Computed values

Compound; Symmetry; Theory; Remark; Result; measured
monoclinic In2Ge2O7(110)/trigonal Te(10-10) interface; -; r²SCAN+rVV10 with HSE06 band edges; -; "valence offset (film less substrate) -3.70 eV; conduction offset (film less substrate) -0.235 eV"; -
Zn on Cd2SeTe(110); -; r²SCAN with HSE06 band edges; "this method failed a lab check: a barrier's change between two contacts on one III–V crystal; this method failed a lab check: a barrier's change between two nitrides or other such compounds on Si or Ge"; "electron barrier 0.0782 eV; hole barrier 1.02 eV"; -
fcc Co(110) on rhombohedral SrZrN2(10-14), fit 2; -; r²SCAN+rVV10; -; "shortest distance across 1.89 Å; interface dipole 2.45 eV"; -
ZrO2–CoGa interface; -; r²SCAN with HSE06 band edges; "a learned potential made the glass; doubtful"; hole barrier 3.92 eV; -
trigonal SrMg2Bi2(0001)/hexagonal MoTe2(0001) interface; -; r²SCAN+rVV10 with HSE06 band edges; -; "valence offset (film less substrate) 1.50 eV; conduction offset (film less substrate) 0.856 eV"; -
hexagonal PtSn(10-11) on hexagonal PdTe(10-11), fit 2; -; r²SCAN+rVV10; -; "work of separation 2.20 J/m²; shortest distance across 2.73 Å; contact potential -0.108 eV"; -
cubic PtAl(100) on tetragonal TiAl(101); -; r²SCAN+rVV10; -; "work of separation 3.42 J/m²; shortest distance across 2.49 Å; contact potential 0.186 eV"; -
Cu(111) on KBr(001) (rock salt structure); -; r²SCAN+rVV10; this method failed a lab check: a work of adhesion's change between two substrates; "work of separation 0.440 J/m²; work of adhesion (at most twice the metal's surface energy) 0.438 J/m²; contact angle 140 degrees"; -
bct In(101) on orthorhombic Ag3Sn(100), fit 3; -; r²SCAN+rVV10; -; "work of separation 1.33 J/m²; shortest distance across 2.90 Å; contact potential -0.577 eV"; -
AlGaP (Al content 25%)/ZnSSe (Se content 50%) heterostructure, (110) orientation, at the in-plane lattice constant of AlP; -; HSE06 + SOC; -; "hole barrier from the first layer into the second 0.511 eV; calculated first layer's gap 2.23 eV; calculated second layer's gap 2.78 eV"; -
hexagonal CdSe(10-10) on cubic GeTe(111); -; r²SCAN+rVV10; -; "work of separation 0.537 J/m²; shortest distance across 2.51 Å; interface dipole 0.0898 eV"; -
2L-WFeCl5; -; r²SCAN+rVV10; -; "work of separation 0.216 J/m²; shear stiffness 11.1 GPa/nm; gap between the layers' outermost nuclei 2.63 Å"; -
monoclinic Al2Ge2O7(11-1) on rhombohedral perovskite CsGeI3(11-20), fit 2; -; r²SCAN+rVV10; -; "work of separation 0.212 J/m²; shortest distance across 2.78 Å; interface dipole 0.286 eV"; -
rhombohedral NaYS2(10-14)/cubic Na2S(111) interface, fit 2; -; r²SCAN+rVV10 with HSE06 band edges; -; "valence offset (film less substrate) 0.115 eV; conduction offset (film less substrate) -0.289 eV"; -
RaZnO2 (radium zinc oxide); P3121, trigonal; r²SCAN; -; "density 7.57 g/cm³; energy above competing phases -17 meV/atom; cohesive energy 4.31 eV/atom"; -
β-AlIn0.25Ga0.75O3/β-(In0.125Ga0.875)2O3 heterostructure, (001) orientation, at the in-plane lattice constant of β-AlIn0.25Ga0.75O3; -; a dielectric-dependent hybrid + SOC; this method failed a lab check: barrier for holes; hole barrier from the first layer into the second -0.139 eV; -
AlGaSb (Al content 12.5%)/AlGaSb (Al content 25%) heterostructure, (001) orientation, at the in-plane lattice constant of InAs; -; HSE06 + SOC; -; "electron barrier from the first layer into the second 0.110 eV; hole barrier from the first layer into the second 0.0549 eV; calculated first layer's gap 0.733 eV; calculated second layer's gap 0.898 eV"; -
tetragonal InGaP2(100) [zincblende (110)]/orthorhombic BaSiN2(010) interface; -; r²SCAN+rVV10 with HSE06 band edges; -; "valence offset (film less substrate) -0.764 eV; conduction offset (film less substrate) -3.12 eV"; -
hexagonal LiPd(0001) on hexagonal K3Sb(0001); -; r²SCAN+rVV10; this method failed a lab check: work of separation; work of separation 0.828 J/m²; -
monoclinic Ta2O5(100)/palmierite-type Ba3V2O8(0001) interface; -; r²SCAN+rVV10 with HSE06 band edges; -; "valence offset (film less substrate) -0.712 eV; conduction offset (film less substrate) -1.37 eV"; -
B1 NdS(100) on body-centered cubic Ta(100); -; r²SCAN+rVV10; -; "work of separation 1.83 J/m²; shortest distance across 2.47 Å; contact potential -1.63 eV"; -
P42/nmc Nb4O5(201) on Pnma SrY2O4(100); -; r²SCAN+rVV10; this method failed a lab check: work of separation; work of separation 1.28 J/m²; -
I4/mmm Ba4Sb2O(001) on R-3c Al2O3(11-23); -; r²SCAN+rVV10; -; "work of separation 1.47 J/m²; shortest distance across 2.54 Å; interface dipole 0.193 eV"; -
cubic ScAl3(111) on cubic BaF2(111); -; r²SCAN+rVV10; this method failed a lab check: work of separation; work of separation 0.535 J/m²; -
GaSb/Al0.875Ga0.125As0.125Sb0.875 on GaSb(001); -; HSE06 + SOC; -; "electron barrier from the first layer into the second 0.409 eV; hole barrier from the first layer into the second 0.456 eV; calculated first layer's gap 0.589 eV; calculated second layer's gap 1.45 eV"; -
tetragonal NbP(001)/rhombohedral CaGa2As2(11-20); -; r²SCAN+rVV10 with HSE06 band edges; this method failed a lab check: a barrier's change between two metals on one substrate; "electron barrier 0.752 eV; hole barrier -0.349 eV"; -
Mo(100)/1L-MoTe2 contact; -; r²SCAN+rVV10 with HSE06 band edges; "the sheet didn't stay whole; this method failed a lab check: a barrier's change between two contacts, against spectra"; "electron barrier 0.920 eV; hole barrier 0.456 eV"; -
MgS/ZnS on Zn0.5Mg0.5S(001); -; HSE06 + SOC; -; "electron barrier from the first layer into the second -0.319 eV; hole barrier from the first layer into the second -1.05 eV; calculated first layer's gap 4.55 eV; calculated second layer's gap 3.18 eV"; -
cubic Ca(111) on orthorhombic Nb5B6(010); -; r²SCAN+rVV10; -; "work of separation 2.15 J/m²; shortest distance across 3.20 Å; contact potential -0.801 eV"; -
P63/mmc AuSn(10-11) on P43212 ZnP2(001); -; r²SCAN+rVV10; -; "shortest distance across 2.35 Å; interface dipole 0.268 eV"; -
Na7Al3O8 (sodium aluminum oxide); P-1, triclinic; r²SCAN; -; volume 13 Å³/atom; volume 12.83 Å³/atom (diffraction)
InAl2P3 (indium aluminum phosphide); Imm2, orthorhombic; HSE06 with spin-orbit coupling where it matters, at 300 K; -; density-of-states mass of the electrons in HSE06 0.51 mₑ; -